Computed values

* magnetite (Fe3O4) (Fd-3m, #227), ε_biax = +1.2% in the (001) plane: GGA-PBE (remark: not the ground state) calculated band gap 0.00 eV
* AlGaScN3 (I4mm, #107): GGA-PBE lattice constant a 3.079 Å, lattice constant c 12.73 Å, density 5.055 g/cm³, mean distance to the nearest neighbour 2.043 Å, shortest distance from Sc to its first shell of neighbours 2.179 Å, longest distance from Sc to its first shell of neighbours 2.220 Å
* NbTaK2O6 (Amm2, #38): DFT-LDA (remark: doubtful: it includes the strain energy of another functional's geometry) energy of formation -2.98 eV per atom
* Ruddlesden–Popper FeSr2O3F, spin-unpolarized: GGA-PBEsol lattice constant a 3.720 Å, lattice constant c 13.10 Å, density 5.463 g/cm³, mean distance to the nearest neighbour 2.140 Å [measured: FeSr2O3F (P4/nmm): a = 3.866, c = 13.177 Å]
* GaInO3 (R32): r²SCAN (remark: doubtful) hole mass (harmonic mean over directions) 2.521 m_e
* CsNbWO6 (Imma), +3% biaxial strain in the (100) plane: GGA-PBE mean electron mass 0.82 electron masses
* V2Ni (Fm-3m, #225): r²SCAN density of states within about 0.2 eV of the Fermi level 1.688 states/eV per atom, mean Fermi velocity 2.502 10⁵ m/s
* ordered SnS0.5Se0.5 (Amm2, #38): r2SCAN+rVV10 volume 25.2 Å³ per atom
* NbTaY2O8 (P2, #3), uniaxially strained by +3% along [010]: SevenNet-0 (machine-learned potential) energy relative to the unstrained cell 3.014 meV/atom, uniaxial stress, positive in tension 2.225 GPa
* AgCu3Ru2S6 (C2/m): PET-OMAD-S (machine-learned potential) lowest optical phonon at the zone centre (negative if imaginary) -53.09 cm⁻¹
* SnVO4 (Cmmm, #65): AM05 density of states within about 0.2 eV of the Fermi level 0.386 states/eV per atom, spin polarisation near the Fermi level 99.77 %, largest spin moment on one atom 0.997 μB
* Li8Te3O (Pm-3m, #221): revPBE mean electron mass 0.39 electron masses
* fluorite-type SiO2: GGA-PBE volume 8.1 Å³ per atom [measured: SiO2 (P3221): volume = 12.56 Å³/atom (diffraction)]
* As2S3, atomically thin sheet, in-plane uniaxial ε = -1%, ⊥ shortest lattice translation: GGA-PBEsol lowest optical phonon at the zone centre (negative if imaginary) 33.41 cm⁻¹
* KTaO3 (Pm-3m), -4.5% uniaxial strain along [111]: PET-OMat-S (machine-learned potential) energy relative to the unstrained cell 21.39 meV/atom, uniaxial stress, positive in tension -11.67 GPa
* ordered Ga0.2Al0.8Sb (Imm2, #44), ε_biax = -0.75% in the (100) plane: HSE06@PBE calculated smallest direct gap 1.707 eV [measured: Ga0.2Al0.8Sb (alloy, F-43m): band gap = 1.49 eV (300 K, cast ingot, p-type 8.6e17 to 2.8e18 cm-3, optical)]
* Sr2SeSO6 (Pm, #6): GGA-PBEsol density 4.375 g/cm³, mean distance to the nearest neighbour 1.823 Å, lattice constant a 4.421 Å, lattice constant b 5.352 Å, lattice constant c 6.404 Å, β of the conventional cell 106.8 °
* Fe8Co7Ni (P4/mmm), +2% biaxial strain in the (001) plane: GGA-PBE lattice constant a 2.903 Å, lattice constant c 22.11 Å, density 8.178 g/cm³, mean distance to the nearest neighbour 2.472 Å, shortest distance from Co to its first shell of neighbours 2.457 Å, longest distance from Co to its first shell of neighbours 2.482 Å
* NbYPb2O6 (Fm-3m, #225): GGA-PBEsol mean electron mass 0.27 electron masses
* GaVTe4 (P-6m2): DFT-LDA (remark: doubtful: the cell's symmetry or starting geometry may have kept it from a lower structure) net moment 0.14 μB per atom
* ZrVTe8 (P422), +1% uniaxial strain along [110]: GGA-PBEsol calculated band gap 0.00 eV
* Au (Fm-3m, #225): DFT-LDA density of states within about 0.2 eV of the Fermi level 0.299 states/eV per atom, mean Fermi velocity 13.01 10⁵ m/s
* h-BN (P63/mmc), at 2 GPa: rev-vdW-DF2 bulk modulus 156 GPa [measured: BN (h-BN, P63/mmc) at ambient pressure: bulk modulus = 36.7 GPa]
* In5Co6Ho3 (Immm, #71): GGA-PBE energy of formation -0.18 eV per atom